DFT results

CrSbSe₃ (chromium antimony triselenide) in Pnma, Hg at the Sb position (Hg_Sb), 1/8 substitution by HSE06 hybrid DFT → calculated largest energy gap near the Fermi level 0.835 eV, calculated highest occupied to lowest unoccupied eigenvalue gap 0.000 eV, total magnetization of the cell 23 μ_B, maximum local spin moment 3.221 μ_B; vs measured: undoped CrSbSe3 (Pnma): band gap = 0.7 eV (polycrystal, resistivity against temperature)
hexagonal gallium telluride in P6₃/mmc by HSE06+D3(BJ) → calculated largest energy gap near the Fermi level 0.565 eV, calculated highest occupied to lowest unoccupied eigenvalue gap 0.565 eV; vs measured: GaTe (P63/mmc): smallest direct gap = 1.45 eV (film, optical transmission)
SrYCuSe₃ in Cmcm, Pd at the Cu position (Pd_Cu), 16.7% Pd-doped by HSE06 hybrid DFT → calculated largest energy gap near the Fermi level 1.732 eV, calculated highest occupied to lowest unoccupied eigenvalue gap 0.000 eV
Ba₃Ti₂SnO₉ in P-3m1, neutral Ba vacancy (V_Ba) (site 2 of 2), supercell of 30 atoms by HSE06 hybrid DFT → calculated largest energy gap near the Fermi level 1.852 eV, calculated highest occupied to lowest unoccupied eigenvalue gap 0.000 eV, total magnetization of the cell 2 μ_B, maximum local spin moment 0.546 μ_B